Computed values

formula	symmetry	system	functional	remark	result	lab value
Pb2La2ZnW2O12	R-3	-	HSE06	-	calculated band gap 4.0 eV	-
Cu2Mg4Pd	R-3m	-	HSE06	-	average DOS within approximately ±0.2 eV of the Fermi level 0.322 states/eV per atom; polycrystalline shear modulus in the Voigt-Reuss-Hill approximation 29.43 GPa; Young's modulus E in the Hill approximation 75.83 GPa; single-crystal elastic constant C11 100.5 GPa; single-crystal elastic constant C12 51.68 GPa; single-crystal elastic constant C13 35.13 GPa	-
M'-LuTaO4	P2/c	+2% biaxial strain in the (100) plane	BEEF-vdW	-	electron effective mass 2.19 m_0	-
hexagonal Mn3Sn	P63/mmc	-	PBEsol	-	single-crystal elastic constant C13 97.45 GPa; single-crystal elastic constant C33 349.8 GPa; single-crystal elastic constant C44 66.50 GPa; largest on-site spin moment 1.644 μB; Poisson's ratio (Hill) 0.303; longitudinal wave velocity of the polycrystalline aggregate 5.579 km/s	C13 = 18.1 GPa (hexagonal kagome, antiferromagnetic, single crystal, 300 K, resonant ultrasound spectroscopy), C33 = 165.3 GPa (hexagonal kagome, antiferromagnetic, single crystal, 300 K, resonant ultrasound spectroscopy), C44 = 52 GPa (hexagonal kagome, antiferromagnetic, single crystal, 300 K, resonant ultrasound spectroscopy), ordered moment = 3 μB (hexagonal, AB-stacked breathing kagome, for Mn, neutron diffraction)
CrLiS2	C2/m	at 6 GPa	AM05	-	largest on-site spin moment 2.568 μB	CrLiS2 (phase not stated) at ambient pressure: ordered moment = 2.26 μB (for Cr, 4.2 K)
GaSnTi4	P-6m2	ε_biax = +0.5% in the (0001) plane	PET-MAD-S 1.6 (machine-learned potential)	-	average volume per atom 17 Å³ per atom	-
AsCs2Eu2P	P4mm	-	PBEsol	-	average DOS within approximately ±0.2 eV of the Fermi level 3.236 states/eV per atom; DOS spin polarization near EF 99.96 %; largest on-site spin moment 6.609 μB	-
NbV5	P-3m1	-	PET-OMat-S (machine-learned potential)	-	average volume per atom 14 Å³ per atom	-
Li3Mg	Pm-3m	-	HSE06	doubtful	average Fermi velocity 9.799 10⁵ m/s	-
AlMn	P4/mmm	uniaxially strained by -2.25% along [001]	PBEsol+SOC	-	average DOS within approximately ±0.2 eV of the Fermi level 0.553 states/eV per atom; largest on-site spin moment 2.240 μB; maximum absolute m_orb over all atomic sites 0.031 μB	unstrained AlMn (τ, P4/mmm): ordered moment = 1.94 μB (for Mn)
GaO4V	Cmcm	-	PBEsol	-	calculated direct band gap 3.187 eV	-
FeSi-type RuSi	P213	ε_biax = +0.75% in the (111) plane	MN15-L	-	calculated band gap 0.3 eV	unstrained RuSi (P213): band gap = 0.31 eV (activated resistivity)